Simulation summary

r²SCAN predicts that PbCdSn2Se4 in I4/mmm has a density of electronic states g(E) within roughly 0.2 eV on either side of the Fermi level of 0.051 states/eV per atom.

rev-vdW-DF2 gives SnGeSSe in P21/m (+1% biaxial strain in the (001) plane) a strain energy E_s of 1.166 meV/atom and a mean in-plane normal stress in the tension-positive convention of 0.858 GPa.

HSE predicts that SrLaZn2Si2 in P-3m1 (biaxial ε_∥ = +0.75%, (0001) plane) has a density of electronic states g(E) within roughly 0.2 eV on either side of the Fermi level of 0.317 states/eV per atom.

DFT-LDA predicts that YZr2Al4 in I4/mmm has a density of electronic states g(E) within roughly 0.2 eV on either side of the Fermi level of 0.990 states/eV per atom.

DFT-LDA gives MgCu2SiS2Se2 in C2 a formation energy from the elements of -0.67 eV atom⁻¹.

LAK gives CaZrO3 in R-3c (remark: doubtful: it includes the strain energy of another functional's geometry) a formation energy from the elements of -3.62 eV atom⁻¹. In experiments on CaZrO3 (Pnma), the formation enthalpy is -1767 kJ/mol (298 K, Kubaschewski's thermochemical tables).

rev-vdW-DF2 predicts that NaHSe in P4mm has a highest Γ-point phonon frequency of the simulation cell of 2274 cm⁻¹, an optical transition energy (median) of 6.261 eV and a relative energy E_rel (reference: P4/nmm structure) of 51.72 meV/atom.

BEEF-vdW gives YNi2C2 in Fddd a density of electronic states g(E) within roughly 0.2 eV on either side of the Fermi level of 0.509 states/eV per atom.

GLLB-SC predicts that demicheleite-(Br) (BiSBr) in Pnma (biaxial ε_∥ = +2.4%, (010) plane) has a hole conductivity effective mass (directional harmonic mean) of 1.084 m0.

HSE gives Ni3Sn-type Ni3In a magnetic moment per atom of 0.41 μ_B/atom.

rigid-ion Morse (force field) predicts that BaSr2CaSn2Ti2O12 in R3m has a mean atomic volume of 12.8 Å3/atom.

HSE gives MgHfPb2O6 in F-43m a calculated band-gap energy of 2.68 eV.